At the DFT-HSE06 level, TaIr5 (Cmmm) (+0.75% biaxial strain in the (001) plane) shows a theoretical band-gap energy of 0.00 eV. At the DFT-PBEsol level, LaZr$_{2}$Ir$_{2}$ (I4/mmm) shows a basal-plane resistivity scaling figure of merit (ρ$_{0λ}$) of 13.94 10⁻¹⁶ Ω m², an out-of-plane (c-axis) ρλ product of 19.90 10⁻¹⁶ Ω m², a Voigt-Reuss-Hill Poisson ratio ν$_{VRH}$ of 0.388, a longitudinal wave speed c$_{L}$ in a polycrystal of 4.133 km s⁻¹, a transverse wave speed c$_{T}$ in a polycrystalline solid of 1.768 km s⁻¹ and a θ$_{D}$^el of 211.6 K. According to PET-MAD-S 1.6 (machine-learned potential), Pb4Cd2Se5Te (P-3m1) (+1.5% biaxial strain in the (0001) plane) has a strain-induced change in total energy of 2.676 meV/atom and a mean biaxial stress (tension positive) of 1.014 GPa. According to r2SCAN+D3(BJ), Sb4Te4SeS (P2/m) has a mean distance between the antimony site and the 6 closest atoms of 2.966 angstrom. At the PET-MAD-S 1.6 (machine-learned potential) level, GaAlBSb$_{3}$ (Imm2) shows a B$_{0}$ of 63 GPa. According to DFT-HSE06, CaPdSi (P4/nmm) has a lowest Γ-point phonon frequency excluding acoustic modes (imaginary reported as negative) of 92.74 cm^-1. At the DFT-PBEsol level, MgHg$_{3}$SeTe$_{2}$S (Pm) (on the lattice of MgCd3SeTe2S) shows a lowest Γ-point phonon frequency excluding acoustic modes (imaginary reported as negative) of 14.49 cm^-1. At the DFT-PBEsol level, Pb3MgGeTe5 (R3m) shows an enthalpy of formation of -0.39 eV atom⁻¹. According to vdW-DF-cx, Ti$_{3}$MoAl$_{2}$ (P$\bar{3}$m1) has a near-Fermi-level density of states (DOS, window half-width ≈ 0.2 eV) of 0.456 states/eV per atom. According to DFT-r2SCAN, Fe$_{4}$CoGa (P4/mmm) has a lattice parameter c of 8.170 angstrom, a mass density of 8.188 g/cm³, a mean nearest-neighbor separation of 2.490 angstrom and a mean interatomic distance between gallium and its 14 nearest neighbouring atoms of 2.669 angstrom. At the PET-OMat-S (machine-learned potential) level, Zr4TiAg (P4/mmm) shows a Voigt–Reuss–Hill shear modulus of 33.68 GPa, an isotropic Young's modulus in the Voigt–Reuss–Hill (VRH) scheme of 90.13 GPa, a c$_{11}$ of 139.2 GPa, a c$_{12}$ of 52.41 GPa, a c$_{13}$ of 83.55 GPa and a c$_{33}$ of 118.0 GPa. At the DFT-HSE06 level, LiHg$_{2}$TlSe$_{3}$S (Cm) shows a theoretical band-gap energy of 0.93 eV. At the DFT-HSE06 level, LaScS$_{2}$ (P4/mmm) shows a B$_{0}$ of 91 GPa. According to r2SCAN+D3(BJ), InS (R3m) (-1.2% biaxial strain in the (0001) plane) has an average volume per atom of 26.0 Å3/atom. When unstrained InS (Pnnm) is measured, the volume is 23.29 Å³/atom (diffraction). At the DFT-r2SCAN level, Sr$_{6}$AsN (C2/m) (-1% uniaxial strain along [100]) shows an average volume per atom of 39.9 Å3/atom. According to DFT-r2SCAN, V$_{2}$Mn (I4/mmm) (-1.5% biaxial strain in the (110) plane) (remark: without LO-TO splitting) has a highest phonon wavenumber at q = 0 (without LO–TO splitting) of 379 cm^-1. According to M06-SX, MgPtSi (P4/nmm) has a theoretical band-gap energy of 0.00 eV. Experimentally, MgPtSi (phase not stated) has a band gap of 0 eV (a metal, no gap). According to DFT-PBEsol, MoGeSi (Cmmm) has an average volume per atom of 14.0 Å3/atom. According to MACE-MPA-0 (machine-learned potential), In3Ti3AlAs7 (R3m) has a Voigt–Reuss–Hill shear modulus of 8.31 GPa, an isotropic Young's modulus in the Voigt–Reuss–Hill (VRH) scheme of 23.59 GPa, a c$_{11}$ of 71.19 GPa, a c$_{12}$ of 54.37 GPa, a c$_{13}$ of 32.82 GPa and a c$_{33}$ of 63.43 GPa. At the DFT-HSE06 level, MgCd$_{3}$HgSeTe$_{4}$ (Cm) shows an average volume per atom of 33.7 Å3/atom. At the DFT-PBEsol level, CaCuTeF (P4/nmm) shows an average volume per atom of 18.3 Å3/atom. At the DFT-PBEsol level, In$_{4}$NAs$_{3}$ (P3m1) (at 3 GPa) shows a near-Fermi-level density of states (DOS, window half-width ≈ 0.2 eV) of 0.100 states/eV per atom. At the DFT-PBEsol level, Co$_{6}$ZnGaSn$_{4}$ (P6/mmm) shows a lowest Γ-point phonon frequency excluding acoustic modes (imaginary reported as negative) of 47.94 cm^-1. According to optB88-vdW, TiNBr (R-3m) (-1% uniaxial strain along [11-20]) has an average volume per atom of 16.4 Å3/atom. In the lab, unstrained TiNBr (Pmmn) shows a volume of 18.26 Å³/atom (diffraction).